Ti3ZrO8 (space group C222), +0.8% equibiaxial strain in (010)
functional: GFN1-xTB (tight binding)
volume per atom: 11 Å3/atom

Au3Fe3O8 (space group R32)
functional: PET-OMat-S (machine-learned potential)
volume per atom: 13 Å3/atom

Bi3Au (space group P4/mmm), under 2 GPa
functional: WC
volume per atom: 30 Å3/atom

Bi2Se3O10 (space group C2/c), -2.4% equibiaxial strain in (001)
functional: PBE
volume per atom: 15 Å3/atom
experiment: unstrained Bi2Se3O10 (C2/c): volume = 14.59 Å³/atom (173 K, diffraction)

SnGe (space group P6_3/mmc)
functional: TPSS
remark: doubtful: it relaxed to a cell whose proportions differ from the given one's by over 8%
volume per atom: 24 Å3/atom

ZnSe, +1.5% equibiaxial strain in (001)
functional: r2SCAN
volume per atom: 23 Å3/atom
experiment: unstrained ZnSe (F-43m): volume = 22.55 Å³/atom (diffraction)

BaPbZrNbO6 (space group Pmm2)
functional: SevenNet-l3i5 (machine-learned potential)
volume per atom: 15 Å3/atom

BaSrZr2O6 (space group Fm-3m), -2.4% biaxial strain in the (001) plane
functional: PET-OMAD-S+D3(BJ) (machine-learned potential)
volume per atom: 14 Å3/atom

CoTiSi (space group P-62m), ε_[0001] = -0.75%, uniaxial
functional: PBEsol
volume per atom: 13 Å3/atom

HgCdSSe (space group R3m)
functional: PW91
volume per atom: 28 Å3/atom

Hf2CaBaO6 (space group P4/mmm), under 9 GPa
functional: PBEsol
volume per atom: 13 Å3/atom

CuRb4PBr3 (space group P-6m2), under 1 GPa
functional: PBE
volume per atom: 39 Å3/atom

CO2 (space group P6_422)
functional: SevenNet-l3i5 (machine-learned potential)
volume per atom: 8 Å3/atom
experiment: CO2 (Pa-3): volume = 14.82 Å³/atom (150 K, diffraction)

W4S5Te3 (space group Pm), at 2 GPa
functional: PBE+D3(BJ)
volume per atom: 19 Å3/atom

Ag2Pt3Ru5 (space group Cmmm), ε_[100] = +1.5%, uniaxial
functional: PBE
volume per atom: 15 Å3/atom

GaIn2Sb3 (space group Imm2)
functional: PBE+D3
volume per atom: 34 Å3/atom